DFT results

- orthorhombic In3AlSbAs3 (space group Pmm2), in the unit cell of In3AlSbP3: GW (G0W0@r²SCAN) calculated E_gap 1.20 eV
- trigonal SnVAsO6 (space group P312): PBEsol+DMFT (remark: not the ground state) calculated E_gap 0.61 eV
- Ir2Cu2Ni (space group R-3m): DFT-HSE06 calculated E_gap 0.00 eV
- cubic ZrAuIn (space group F-43m), -0.75% isotropic strain within the (111) plane: DFT-HSE06 calculated E_gap 0.67 eV
- triclinic TiTeSe2S2 (space group P-1), in the unit cell of HfTeSe2S2: HSE06+D3(BJ) calculated E_gap 0.61 eV
- TiCu2Al (space group Fm-3m), -0.8% biaxial strain in the (001) plane: DFT-HSE06 calculated E_gap 0.00 eV
- tetragonal InVO4 (space group I4_1/a): DD-r²SCANH calculated E_gap 3.66 eV
- trigonal Cs2TiCl6 (space group P-3m1): DFT-HSE06 calculated E_gap 3.54 eV [experiment: Cs2TiCl6 (Fm-3m): optical gap 2.54 eV (film, optical absorption onset)]
- monoclinic Cd4Hg2S3Te2Se (space group Cm): SCAN (remark: doubtful: the gap is so narrow that the bands may be crossed or inverted) calculated E_gap 0.04 eV
- orthorhombic Hf4C3O (space group Cmmm): DFT-HSE06 calculated E_gap 0.00 eV
- A15 Nb3Au, +3% isotropic strain within the (111) plane: DFT-PBEsol calculated E_gap 0.00 eV [experiment: unstrained Nb3Au (A15, Pm-3n): band gap 0 eV (a metal, no gap)]
- monoclinic Ba2MgIn3 (space group Cm), under biaxial strain of +1.5% in the (001) plane, other dimensions fixed: DFT-PBEsol calculated E_gap 0.00 eV
- LuB (space group P21/m): DFT-HSE06 calculated E_gap 0.00 eV
- Mg2Cd4S3Se3 (space group P3m1): DFT (LDA) calculated E_gap 0.85 eV
- Sc5YO9 (space group P31m): DFT-r2SCAN calculated E_gap 4.03 eV
- cotunnite-type CaF2: DFT-PBEsol calculated E_gap 7.70 eV [experiment: CaF2 (Fm-3m): band gap 12.0 eV]
- CdZnO2 (space group P-4m2): DFT-r2SCAN calculated E_gap 0.37 eV
- WC-type RuB, under biaxial strain of +2% in the (10-10) plane, other dimensions fixed: SG4 calculated E_gap 0.00 eV
- MgAg2SnS4 (space group I-42m): HSEsol calculated E_gap 1.55 eV
- rhombohedral Ag2Pd3Sn2 (space group R3m), in the unit cell of Mg2Pd3Sn2: DFT-HSE06 calculated E_gap 0.00 eV
- Zr2SnPtSe4Te4 (space group Cm): DFT (LDA) calculated E_gap 0.00 eV
- monoclinic Ba2SiS4 (space group P2_1/m): DFT-HSE06 calculated E_gap 4.15 eV
- MoSi2-type Ti2Pd (space group I4/mmm), -1.5% biaxial strain in the (110) plane: DFT-r2SCAN calculated E_gap 0.00 eV
- tetragonal Li3NbO4 (space group I4/mmm), at a pressure of 6 GPa: DFT-HSE06 calculated E_gap 2.56 eV